Formula; Symmetry; System; Functional; Remark; Result; lab value
SiGe11; P3m1, trigonal; -; PET-OMAD-S (machine-learned potential); -; C44 37.71 GPa; -
fcc titanium; -; -; DFT (LDA); -; "C44 55.66 GPa; Poisson's ratio from the Hill-averaged bulk and shear moduli 0.368; longitudinal sound velocity vl (polycrystalline) 5.873 km s⁻¹; aggregate shear-wave velocity VS 2.682 km s⁻¹; ΘD (elastic) 356.9 K"; "Ti (P63/mmc): Poisson's ratio = 0.321 (isotropic), longitudinal speed of sound = 6000 m/s (293 K), transverse speed of sound = 3.12 km/s (commercially pure); Ti (phase not stated): Debye temperature = 420 K (calorimetric, from low-temperature heat capacity)"
SnSiC2; P3m1, trigonal; P3m1 chemical order, 38% hetero-pairs; PET-MAD-S 1.6 (machine-learned potential); -; "C44 101.2 GPa; frequency of the highest optical mode at Γ in the computed cell 907.5 cm-1; energy per atom referenced to the P3m1-ordered phase with 25% unlike pairs -6.312 meV/atom"; -
Ru4Ge3Si; R3, rhombohedral; -; DFT-PBEsol; -; "C44 79.40 GPa; Poisson's ratio from the Hill-averaged bulk and shear moduli 0.302; longitudinal sound velocity vl (polycrystalline) 5.808 km s⁻¹; aggregate shear-wave velocity VS 3.095 km s⁻¹; ΘD (elastic) 429.2 K"; -
HgZn5Te6; P3m1, trigonal; -; Stillinger-Weber (force field); -; C44 16.57 GPa; -
La3TiO6; P-62m; -; SevenNet-l3i5 (machine-learned potential); -; "C44 9.06 GPa; Poisson's ratio from the Hill-averaged bulk and shear moduli 0.407; longitudinal sound velocity vl (polycrystalline) 4.870 km s⁻¹; aggregate shear-wave velocity VS 1.929 km s⁻¹; ΘD (elastic) 237.7 K"; -
gold; Fm-3m, cubic; -; DFT-PBE; -; C44 26.05 GPa; C44 = 42 GPa (fcc)
AlGaInAs3; P3m1, trigonal; -; GFN1-xTB (tight binding); -; "C44 13.93 GPa; Poisson's ratio from the Hill-averaged bulk and shear moduli 0.361; Vickers hardness predicted by an empirical model 2.789 GPa; longitudinal sound velocity vl (polycrystalline) 4.094 km s⁻¹; aggregate shear-wave velocity VS 1.909 km s⁻¹; ΘD (elastic) 222.4 K"; -
rock-salt tantalum monocarbide; Fm-3m, cubic; -; DFT-PBEsol; -; "C44 183.8 GPa; Poisson's ratio from the Hill-averaged bulk and shear moduli 0.226; longitudinal sound velocity vl (polycrystalline) 6.688 km s⁻¹; aggregate shear-wave velocity VS 3.979 km s⁻¹; ΘD (elastic) 590.6 K"; C44 = 190 GPa (B1, single crystal, neutron data), Poisson's ratio = 0.24 (experiment of Brown et al. 1966), Debye temperature = 459 K (NaCl type, 298 K, diffraction, X-ray Debye-Waller factors)
VSiC2; P3m1, trigonal; -; DFT-PBE; -; "C44 77.60 GPa; Poisson's ratio from the Hill-averaged bulk and shear moduli 0.286; longitudinal sound velocity vl (polycrystalline) 9.381 km s⁻¹; aggregate shear-wave velocity VS 5.137 km s⁻¹; ΘD (elastic) 766.8 K"; -
CuAgTi2; P4mm, tetragonal; -; EAM (force field); doubtful: it relaxed to a cell whose proportions differ from the given one's by over 8%; "C44 68.47 GPa; Poisson's ratio from the Hill-averaged bulk and shear moduli 0.366; longitudinal sound velocity vl (polycrystalline) 4.469 km s⁻¹; aggregate shear-wave velocity VS 2.052 km s⁻¹; ΘD (elastic) 270.8 K"; -
Pb2SSe; P3m1, trigonal; -; DFT-PBEsol; -; C44 11.89 GPa; -
VBaO2S; P4/mmm, tetragonal; -; CHGNet 0.3.0 (machine-learned potential); -; "C44 21.51 GPa; Poisson's ratio from the Hill-averaged bulk and shear moduli 0.287; longitudinal sound velocity vl (polycrystalline) 5.376 km s⁻¹; aggregate shear-wave velocity VS 2.939 km s⁻¹; ΘD (elastic) 383.8 K"; -
Fe3GaO6; R3, rhombohedral; -; PET-OMat-S (machine-learned potential); -; "C44 78.78 GPa; Poisson's ratio from the Hill-averaged bulk and shear moduli 0.305; longitudinal sound velocity vl (polycrystalline) 7.508 km s⁻¹; aggregate shear-wave velocity VS 3.974 km s⁻¹; ΘD (elastic) 604.4 K"; -
alpha-Mg3Bi2; P-3m1; -; PET-OMat-S+D3(BJ) (machine-learned potential); -; "C44 17.64 GPa; Poisson's ratio from the Hill-averaged bulk and shear moduli 0.351; longitudinal sound velocity vl (polycrystalline) 3.290 km s⁻¹; aggregate shear-wave velocity VS 1.577 km s⁻¹; ΘD (elastic) 175.4 K"; longitudinal speed of sound = 3.12 km/s (polycrystal, resonant ultrasound spectroscopy), transverse speed of sound = 1.522 km/s (polycrystal, resonant ultrasound spectroscopy), Debye temperature = 175 K (single crystal, calorimetric, T^3 term of low-temperature heat capacity)
Ga3InSe2S2; P3m1, trigonal; -; PET-OMAD-S+D3(BJ) (machine-learned potential); -; C44 12.11 GPa; -